Calculated properties

HSE predicts that MgIrBr6 (C2/m) has a calculated energy gap of 0.93 eV.

r²SCAN predicts that IrCu8 (I4/mmm) has a calculated energy gap of 0.00 eV.

HSE predicts that HfHSeI (R3m) has a calculated energy gap of 2.49 eV.

r²SCAN gives Mg3Al8 (C2/m) a calculated energy gap of 0.00 eV.

r²SCAN predicts that VMo2Rh9 (P4/mmm) has a calculated energy gap of 0.00 eV.

HSE predicts that Sn3GeSe4 (P2/c) has a calculated energy gap of 0.00 eV.

HSE gives RbBeVO4 (Pna2_1) a calculated energy gap of 5.11 eV.

r²SCAN predicts that Ni2Cu3Ga8 (Cmmm) has a calculated energy gap of 0.00 eV.

HSE gives In2Sn3Bi2 (Pnnm) a calculated energy gap of 0.00 eV.

HSE predicts that GeP (R3m) has a calculated energy gap of 0.44 eV. When GeP (C2/m) is measured, the band gap is 0.9 eV.

HSE gives Sr6As3P (P2_1/c) a calculated energy gap of 1.41 eV.

r²SCAN predicts that Na3LiU2S6 (C2/m) has a calculated energy gap of 0.00 eV.

r2SCAN+rVV10 predicts that Al3H7S (P3m1) has a calculated energy gap of 4.19 eV.

r²SCAN gives HfPd7 (Fm-3m) a calculated energy gap of 0.00 eV.

r2SCAN+rVV10 predicts that Tl2PaI2Br4 (C2/m) has a calculated energy gap of 1.08 eV.

r2SCAN+rVV10 predicts that AgInZrBr6 (P-31c) has a calculated energy gap of 1.55 eV.